HfSiC2 [P63mc]
functional: SevenNet-0 (machine-learned potential)
volume: 13 Å³ per atom

cubic SrTiO3 [Pm-3m], +0.75% biaxial strain in the (001) plane
functional: r2SCAN meta-GGA
volume: 12 Å³ per atom
experiment: unstrained SrTiO3 (Pm-3m): volume = 11.91 Å³/atom (diffraction)

hafnium titanate [I-4m2], -1.6% biaxial strain parallel to (001)
functional: revPBE
volume: 13 Å³ per atom

CsRb2V3O6 [P1]
functional: PBE+U
volume: 19 Å³ per atom

GaAlNAs [P3m1]
functional: PET-OMat-S (machine-learned potential)
volume: 17 Å³ per atom

TaNbIn2Se4 [P-6m2], at 3 GPa
functional: MACE-MPA-0 (machine-learned potential)
volume: 23 Å³ per atom

Al [Im-3m]
functional: DFT (PBEsol)
volume: 17 Å³ per atom
experiment: Al (Fm-3m): volume = 16.60 Å³/atom (diffraction)

BaSrTi2Se6 [P4/mmm]
functional: DFT (PBE)
volume: 26 Å³ per atom

KRbAu2 [Fm-3m], -0.8% biaxial strain parallel to (001)
functional: PBEsol+D3
volume: 28 Å³ per atom

W5Ge3Si7 [Fmm2], +1% [100] uniaxial strain
functional: PET-MAD-S 1.6 (machine-learned potential)
volume: 14 Å³ per atom

Ti4CN3 [Pmmm], at 6 GPa
functional: r2SCAN meta-GGA
volume: 9 Å³ per atom

InGa4P5 [R3m], at a pressure of 1 GPa
functional: GFN1-xTB (tight binding)
volume: 23 Å³ per atom

Ti2B [Fd-3m]
functional: DFT (PBEsol)
volume: 14 Å³ per atom

cubic tungsten trioxide
functional: rSCAN
volume: 14 Å³ per atom
experiment: WO3 (P21/c): volume = 13.24 Å³/atom (diffraction)

Pb2NbZrO6 [P4/mmm]
functional: PET-MAD-S 1.6 (machine-learned potential)
volume: 14 Å³ per atom

cesium chloride [F-43m]
functional: DFT (PBEsol)
volume: 56 Å³ per atom
experiment: CsCl (Pm-3m): volume = 35.04 Å³/atom (diffraction)

eta-AuSn4 [Ccce]
functional: DFT (PBE)
volume: 26 Å³ per atom
experiment: AuSn4 (Aea2): volume = 24.84 Å³/atom (diffraction)

Hf3ZrO8 [P-1]
functional: r²SCAN+rVV10
volume: 11 Å³ per atom

WMoTe4 [P21/m], -1.2% biaxial strain parallel to (001)
functional: rVV10
volume: 27 Å³ per atom

CuGaO2 [P3m1], at 2 GPa
functional: PBE+D3
volume: 12 Å³ per atom
experiment: CuGaO2 (R-3m) at ambient pressure: volume = 11.32 Å³/atom (diffraction)

VSSe [P3m1], +0.8% biaxial strain parallel to (0001)
functional: PBE+D3(BJ)
volume: 18 Å³ per atom

Fe6PdNi [P4/mmm]
functional: EAM (force field)
remark: doubtful: it relaxed to a cell whose proportions differ from the given one's by over 8%
volume: 12 Å³ per atom

FeSi-type cobalt monosilicide
functional: GFN1-xTB (tight binding)
volume: 11 Å³ per atom

B2NP [P-6m2], at 4.5 GPa
functional: DFT-LDA
volume: 11 Å³ per atom